First-principles data

When Fe1 Pt1 [#221] is calculated with PBE (remark: not the ground state), the maximum spin magnetic moment on a single atom is 3.021 Bohr magnetons. When Fe1 Pt1 (chemically ordered) is measured, the ordered moment is 2.8 μB (for Fe, neutron diffraction).

When ordered In$_{0.5}$Al$_{0.5}$Sb [#31] (-1.5% isotropic strain within the (100) plane) is calculated with PBEsol, the volume per atom is 31.2 Å3/atom.

When Ba2 O6 Sn1 Zr1 [#225] ([001], [110] shear strain component = +3.6%) is calculated with r2SCAN+SOC, the strain energy E$_s$ is 5.632 meV per atom and the shear component of the stress tensor is 3.469 GPa.

We ran SevenNet-l3i5 (machine-learned potential) on Cd1 O2 Sr1 [#166] and found that its volume per atom is 15.5 Å3/atom.

We ran PBE on a 2D sheet of Re3 S5 Se1 (constrained to the W$_3$S$_5$Se lattice) and found that its mean density of states in a window of roughly ±0.2 eV centred on E$_F$ is 0.254 states/eV per atom.

We ran PET-OMat-S (machine-learned potential) on N3 Nb1 Ta1 Zr1 [#38] and found that its formation energy from the elements is -1.32 eV/atom.

We ran r2SCAN on ordered Sn$_{0.75}$Ge$_{0.25}$Se [#139] and found that its formation energy from the elements is -0.32 eV/atom.

We ran PBE on In3 Ni1 Y10 [#194] and found that its formation energy from the elements is -0.34 eV/atom.

When NaO3I [P213] is calculated with PBEsol (remark: without LO-TO splitting), the highest phonon wavenumber at q = 0 (without LO–TO splitting) is 773 cm^-1.

When ordered Ge$_{0.2}$Si$_{0.8}$ [#160] (+1.5% isotropic strain within the (0001) plane) is calculated with PBEsol, the volume per atom is 21.0 Å3/atom.

We ran GW (G₀W₀@LDA) on ordered W$_{0.5}$Mo$_{0.5}$S$_2$ [#187] (-1.2% isotropic strain within the (0001) plane) and found that its computed bandgap is 1.29 eV. As measured, unstrained W0.5Mo0.5S2 (alloy, P63/mmc) has a band gap of 1.4 eV (photoluminescence at ambient conditions).

We ran PBEsol on B1 LiH and found that its lattice parameter a is 3.973 Å, its volumetric mass density is 0.842 g cm⁻³, its mean NN distance is 1.986 Å, its shortest bond length from Li to its first coordination sphere is 1.986 Å and its longest Li bond length in the first coordination shell is 1.986 Å. As measured, it has a = 4.08 Å (NaCl type, 298 K) and a density of 0.78 g/cm³ (288 to 293 K).

When thortveitite (Sc$_2$Si$_2$O$_7$) [#12] is calculated with PBEsol (remark: doubtful: the differences between the cells may be largely numerical noise or rounding), the directionally averaged hole effective mass (harmonic mean) is 3.140 m_e.

We ran HSE06@PBE on As2 F12 Li1 Na1 [#166] (at a pressure of 6 GPa) and found that its computed bandgap is 7.62 eV.

When Al3 As2 Ga1 Sb2 [#6] (-1% axial strain in the [010] direction) is calculated with r2SCAN (remark: without LO-TO splitting), the highest phonon wavenumber at q = 0 (without LO–TO splitting) is 353 cm^-1.

We ran GW (G₀W₀@PBE) on La1 O3 Y1 [#156] (+3% strain along [11$\bar{2}$0], no Poisson relaxation) and found that its computed bandgap is 5.39 eV.

We ran PBE on ordered PtSi$_{0.25}$Ge$_{0.75}$ [#6] (-3.6% biaxial (001) strain at constant perpendicular cell length) and found that its mean density of states in a window of roughly ±0.2 eV centred on E$_F$ is 0.445 states/eV per atom, its strain energy E$_s$ is 49.12 meV per atom and its half-trace of the in-plane stress tensor (compression negative) is -12.83 GPa.

We ran SCAN on Re1 Te4 W1 [#187] and found that its mean density of states in a window of roughly ±0.2 eV centred on E$_F$ is 0.510 states/eV per atom.

We ran SevenNet-l3i5 (machine-learned potential) on TiNbAl2 [Pmmm] (at 3 GPa) and found that its volume per atom is 16.2 Å3/atom.

We ran PBEsol on Fe3 Si1 [#221] and found that its lattice parameter a is 3.539 Å, its volumetric mass density is 7.330 g cm⁻³ and its mean NN distance is 2.502 Å. Experiment gives Fe3 Si1 (D0_3, Fm-3m) a density of 7.25 g/cm³ (from lattice parameters).

We ran PET-OMat-S (machine-learned potential) on Al6 Ti1 W1 [#123] and found that its elastic tensor component C$_{44}$ is 91.45 GPa, its Hill-averaged Poisson ratio is 0.228, its v$_L$ (polycrystal) is 6.572 km s⁻¹, its speed of sound (shear waves, polycrystal) is 3.902 km s⁻¹ and its Debye temperature derived from elastic moduli is 516.8 K.

We ran PET-OMat-S+D3(BJ) (machine-learned potential) on AlGa3N4 [P3m1] and found that its formation energy from the elements is -0.85 eV/atom.

We ran PBEsol on Ag1 Cu1 Se3 Sn1 [#8] (-1.5% axial strain in the [100] direction) and found that its strain energy E$_s$ is 1.173 meV per atom and its stress along the uniaxial loading direction (positive for tension) is -0.940 GPa.

When HfTaO4 [R-3m] is calculated with MACE-MPA-0 (machine-learned potential), the minimum optical phonon frequency ω$_{min}$ at the Γ point (imaginary modes negative) is 77.06 cm^-1.

When Cu2 Se4 Ti1 Zn1 [#121] is calculated with PBE (remark: doubtful: it includes the strain energy of another functional's geometry), the formation energy from the elements is -0.58 eV/atom.

We ran r2SCAN on LaYTi2O6 [P4/mmm] (at 1.5 GPa) and found that its volume per atom is 11.8 Å3/atom.

When β-Mg$_3$As$_2$ (+2% biaxial (10$\bar{1}$0) strain at constant perpendicular cell length) is calculated with PBEsol (remark: without LO-TO splitting), the highest phonon wavenumber at q = 0 (without LO–TO splitting) is 272 cm^-1.

When Al8C3Sn3 [C2/m] (at 2.5 GPa) is calculated with PET-OMAD-S (machine-learned potential), the volume per atom is 16.9 Å3/atom.

We ran PET-OMAD-S (machine-learned potential) on Ga1 In1 N1 Sb1 [#25] and found that its formation energy from the elements is 0.07 eV/atom.

We ran WC+SOC on Ag1 In1 [#187] (+4.5% isotropic strain within the (0001) plane) and found that its computed bandgap is 0.00 eV.

When Pb2SeTe [R-3m] is calculated with PBE, the volume per atom is 32.6 Å3/atom.

When vacancy-ordered double perovskite Rb$_2$SnBr$_6$ (-1.5% isotropic strain within the (001) plane) is calculated with HSE06@PBE, the computed bandgap is 2.19 eV.